Pb4C3Ge [P-4m2], +1% biaxial strain in the (001) plane
functional: r²SCAN
theoretical electronic band gap: 0.0 eV

NaYbTe2 [R-3m]
functional: r²SCAN
remark: 4f levels left out
theoretical electronic band gap: 1.6 eV

BaAl2HfO6 [R32]
functional: PBE0
theoretical electronic band gap: 5.5 eV

Ru2AsS [Pmm2], at 5 GPa
functional: PBEsol+SOC
theoretical electronic band gap: 0.0 eV

Cs2AgScCl6 [P-3m1]
functional: GGA-PBE
theoretical electronic band gap: 3.0 eV

Fe3Co2Mn [P-3m1], +1% biaxial strain in the (10-10) plane
functional: GGA-PBEsol
theoretical electronic band gap: 0.0 eV

InAl3O6 [R3]
functional: GW (G0W0@PBEsol)
theoretical electronic band gap: 5.8 eV

ZrTiSn2S8 [C2/m], -3.6% biaxial strain in the (001) plane, other dimensions held
functional: HSE03
theoretical electronic band gap: 0.7 eV

berlinite (aluminum phosphate) [P3121], on the lattice of GaPO4
functional: HSE06@PBE
theoretical electronic band gap: 7.7 eV
lab value: unstrained AlPO4 (phase not stated): optical gap 8.1 eV

rock-salt potassium bromide
functional: BLYP
theoretical electronic band gap: 4.2 eV
lab value: optical gap 6.7 eV (lowest absorption peak)

Sr2Hg4CdIn [R-3m], +1.6% uniaxial strain along [1-100]
functional: GGA-PBEsol
theoretical electronic band gap: 0.0 eV

ScBa2NbO6 [P4/mmm], -1.6% biaxial strain in the (001) plane
functional: r²SCAN
theoretical electronic band gap: 0.9 eV

FeCoS2 [R-3m]
functional: GGA-PBEsol
theoretical electronic band gap: 0.0 eV

SnSiO4 [Cmmm], -2% biaxial strain in the (001) plane
functional: r²SCANh
theoretical electronic band gap: 4.2 eV

ZrHfO4 [P4/mmm], at 15 GPa
functional: HSE06@PBE
theoretical electronic band gap: 5.5 eV

CsRbI2 [P-3m1], on the lattice of CsRbBr2
functional: GGA-PBE
theoretical electronic band gap: 4.3 eV